DFT results

In the lab, ZnPt3 (Pm-3m) shows a volume of 14.75 Å³/atom (diffraction). With GGA-PBEsol, we obtain for L12 ZnPt3 an atomic volume of 15 Å³ per atom.

Calculations on cubic K2TaNbO6 [Fm-3m] with LDA yield an atomic volume of 12 Å³ per atom.

Calculations on monoclinic InGa5Se5S [Cm] with rVV10 yield an atomic volume of 26 Å³ per atom.

In experiments on Bi4Te3 (R-3m), the volume is 34.22 Å³/atom (diffraction). Calculations on Bi4Te3 [C2/m] with GGA-PBEsol yield an atomic volume of 34 Å³ per atom.

Calculations on monoclinic ScTaS4 [P2/m] with vdW-DF yield an atomic volume of 23 Å³ per atom.

Calculations on monoclinic La2AuSi2 [C2/m] with WC yield an atomic volume of 24 Å³ per atom.

As measured, PbTe (Fm-3m) has a volume of 33.61 Å³/atom (298 K, diffraction). Calculations on PbTe [P63/mmc] with SCAN yield an atomic volume of 35 Å³ per atom.

Calculations on triclinic TaNbAs4 [P1] with GGA-PBEsol yield an atomic volume of 18 Å³ per atom.